First-principles data

crystal & symmetry & system & functional & remark & computed bandgap energy [eV] & measured \\
\hline
AlScNAs & R3m & on the lattice of GaAlNAs & DFT-HSE06 & - & 0.00 & - \\
Ga5InSe5S & Cm & at 1 GPa & r²SCAN+D3(BJ) & - & 1.38 & - \\
ZnCdSe2 & Cm & - & r²SCAN+SOC & - & 1.25 & ZnCdSe2 (alloy, F-43m): band gap = 2.1 eV (experimental value quoted from Adachi's 2009 compilation) \\
GeC & P-6m2 & - & LAK & - & 0.00 & - \\
CaRbAs & P4/nmm & - & DFT-HSE06 & - & 2.00 & - \\
MoPtAl2 & P4/mmm & - & HISS & - & 0.00 & - \\
AgCu3Ba2O4 & C2/m & at 1.5 GPa & r²SCAN+rVV10 & - & 1.87 & - \\
antiperovskite Mg3NAs & - & - & WC & - & 1.52 & - \\
PbSbO2F & P21/m & - & DFT-HSE06 & - & 3.85 & - \\
TiSiO4 & I-4 & +3% biaxial strain in the (001) plane & DFT-HSE06 & - & 5.65 & - \\
Re3S5Se & P3m1 & - & HSE06+D3(BJ) & - & 0.00 & - \\
NbLuO4 & P4/nbm & - & DFT-r2SCAN & - & 3.95 & - \\
Pb4Se2STe & Cm & -1% uniaxial strain along [001] & DFT-HSE06 & - & 0.88 & - \\
Sn2ZnC3N6 & C2/m & at 16 GPa & DFT-PBEsol & - & 0.00 & - \\
AlGa2In2P5 & Imm2 & - & M05-2X & - & 4.06 & - \\
Pb3SeTe2 & Immm & - & DFT-HSE06 & - & 0.95 & - \\
Na2CO3 & P63/mcm & - & TASK & - & 6.09 & - \\
Ga3AlPAs3 & P3m1 & +2% biaxial strain in the (0001) plane, other dimensions held & DFT (LDA) & - & 0.48 & - \\
CuIrRuNb & Pmmm & - & HSEsol & - & 0.00 & - \\
CuCoLa2C & P4/mmm & - & HISS & - & 0.00 & - \\
Au3Li2CsBr6 & C2/m & - & DFT-HSE06 & - & 3.81 & - \\
Pb2CsFrF6 & Fm-3m & -1.6% biaxial strain in the (111) plane & B3LYP & - & 4.40 & - \\
CuFr5O2Te & P4/mmm & - & DFT-PBEsol & - & 0.29 & - \\
Ta2MnO6 & C2/m & - & r²SCAN50 & - & 7.50 & - \\
AlBN2 & Pmc21 & +1% biaxial strain in the (001) plane & mTASK & - & 5.70 & - \\
AgBaO2 & Cmmm & - & HSE12 & doubtful & 0.72 & - \\
BiIn4 & P-3m1 & +0.8% uniaxial strain along [1-100] & DFT-HSE06 & - & 0.00 & - \\
Mg2CaSb2 & P-3m1 & - & MS0 & - & 1.13 & - \\
MnMg4Se2Te3 & Imm2 & - & DFT-r2SCAN & not the ground state & 1.76 & - \\
LiYO2 & R-3m & - & DFT-PBEsol & - & 3.35 & - \\
SnZnSe2 & P63mc & - & rev-vdW-DF2 & - & 0.60 & - \\
Zn2SeS & P-4m2 & 3 + 3 superlattice & DD-r²SCANH & - & 3.22 & - \\